According to SevenNet-l3i5 (machine-learned potential), O6 Sr2 Ti1 Zr1 (space group P4/mmm) has an E_form of -3.15 eV atom⁻¹.

At the PET-MAD-S 1.6 (machine-learned potential) level, Ga1 In2 Se1 Te2 (space group Immm) shows an incompressibility of 43 GPa.

According to DFT (PBEsol), Ag1 Al1 Cl6 Cs2 (space group Fm-3m) (remark: without LO-TO splitting) has a highest-frequency Γ mode without LO–TO splitting of 315 1/cm.

According to DFT (PBEsol), Na1 Ni1 O2 (space group Cmcm) (ferromagnetic) has a magnetization M of 0.25 μB per atom.

At the DFT (PBE) level, K1 La1 O6 Sn2 (space group P4/mmm) (under biaxial strain of +1% in the (001) plane) shows an a-axis length of 4.139 Å, a unit-cell parameter c of 8.218 Å, a mass density of 6.033 g/cm3, an average nearest-neighbour interatomic distance of 2.219 Å, a shortest bond length from Sn to its first coordination sphere of 2.030 Å and a d_max from Sn to its first coordination shell of 2.092 Å.

According to WC, Nb1 O8 Ta1 Y2 (space group C2) (under biaxial strain of +2.25% in the (010) plane) has a theoretical Eg (direct) of 3.766 eV.

According to SevenNet-0 (machine-learned potential), Ge2 La1 Pd2 (space group I4/mmm) (shear strain of +4.5% between the [100] and [001] directions) has a strain energy Es of 3.637 meV atom⁻¹ and a stress in shear of 1.353 GPa.

At the DFT (r2SCAN) level, In3Cu5O4 (space group P2) shows an E_form of -0.52 eV atom⁻¹.

At the DFT (PBE) level, TiW5N6 (space group P-31m) shows a lowest Γ-point phonon frequency excluding acoustic modes (imaginary reported as negative) of 104.0 1/cm.

According to DFT (LDA), In2 S2 Se2 Zn1 (space group Cmm2) has a shear sound speed (polycrystalline) of 2.123 km s⁻¹ and a θD from elastic constants of 243.9 K.

According to DFT (PBEsol), MgSn2O5 (space group Cmcm) (+1% uniaxial strain along [010]) has a d_max from O to its first coordination shell of 2.244 Å and an average transverse strain of -0.287 %.

According to GW (G0W0 from PBE), Al1 Ga1 N2 (space group P3m1) (-2.25% [11-20] uniaxial strain, lateral dimensions fixed) has a theoretical Eg (direct) of 4.540 eV.

At the PBE+U level, Cs5 Fe1 Mn2 O6 (space group I-42d) shows a max. atomic spin moment ms of 4.400 μB.

At the DFT (PBEsol) level, Al1 B1 C2 Na2 (space group P-6m2) (at p = 2 GPa) shows an average volume per atom of 12.2 Å³/atom.

At the DFT (PBEsol) level, Ni1 O1 (space group R-3m) ((11-20) biaxial strain, ε∥ = +3%, ε⊥ = 0) shows a magnetization M of 0.00 μB per atom.

According to PBEsol+U, K2 Li1 S4 V1 (space group Fddd) (under biaxial strain of -1% in the (001) plane) has a harmonic mean of the directional hole effective masses of 1.797 m₀.

According to MACE-MPA-0 (machine-learned potential), C2 Nb1 Si1 (space group P-4m2) has an E_form of 0.14 eV atom⁻¹.

At the HSE06@PBE level, O8 Si3 Sn1 (space group C2/m) (ε_[010] = +2%, uniaxial) shows a theoretical band gap Eg of 4.80 eV.

According to DFT (PBE), hexagonal close-packed Mg (under biaxial strain of -3.6% in the (11-20) plane) has an average volume per atom of 22.0 Å³/atom. When unstrained Mg (P63/mmc) is measured, the volume is 23.24 Å³/atom (diffraction).

At the HSE06@PBE level, wurtzite ZnS (B4-type starting model) shows a theoretical Eg (direct) of 3.490 eV. As measured, ZnS (P63mc) has a band gap of 3.87 eV.

According to DFT (PBEsol), Ge2 Si3 (space group Cm) (under biaxial strain of -3% in the (010) plane) has a theoretical band gap Eg of 0.00 eV.

According to DFT (LDA), Ba2 O6 Pd1 W1 (space group Fm-3m) (in the Ba2NiWO6 lattice) has a theoretical band gap Eg of 0.00 eV.

According to DFT (PBE), MgSiO3 (space group C2/m) (+0.75% uniaxial strain along [010]) (remark: without LO-TO splitting) has a highest-frequency Γ mode without LO–TO splitting of 1004 1/cm. As measured, unstrained MgSiO3 (R-3) has a highest zone-centre phonon of 802 cm⁻¹ (powder, 293 K, Raman spectroscopy).

At the HSE06@PBE level, As1 Ga5 In1 P5 (space group P3m1) (+2% [0001] uniaxial strain, lateral dimensions fixed) shows a theoretical band gap Eg of 1.27 eV.

At the DFT (PBE) level, zinc-blende InAs (space group F-43m) (+2% uniaxial strain along [111], other dimensions held) shows a theoretical band gap Eg of 0.00 eV. Experiment gives unstrained InAs (zinc blende, F-43m) a band gap of 0.36 eV.

According to DFT (PBE), a sheet of As1 B1 has a lowest Γ-point phonon frequency excluding acoustic modes (imaginary reported as negative) of 183.3 1/cm.

At the DFT (PBE) level, Mo1 O4 Te1 (space group Cmmm) shows a theoretical band gap Eg of 0.00 eV.

At the PET-OMat-S (machine-learned potential) level, Al2 Ga3 In1 N6 (space group Cm) (shear strain of +2.25% between the [100] and [010] directions) shows a strain energy Es of 1.837 meV atom⁻¹ and a stress in shear of 2.195 GPa.

According to DFT (PBE), Hg1 S4 Se4 Zn7 (space group Pm) (under biaxial strain of -1% in the (001) plane) has an electron band mass of 0.11 m₀.

At the vdW-DF-C09 level, Al3 B5 N8 (space group Imm2) (at p = 3 GPa) (remark: doubtful) shows a harmonic mean of the directional hole effective masses of 1.183 m₀.

At the RPBE level, C2 Si1 Ta1 (space group P3m1) (P3m1 site ordering, fraction of unlike pairs = 25%) (remark: doubtful: it includes the strain energy of another functional's geometry) shows an E_form of -0.03 eV atom⁻¹.

According to DFT (r2SCAN), Au2 Ca2 Pb1 (space group P4/mbm) (ε_[110] = +1%, uniaxial) has an average transverse strain of -0.330 %.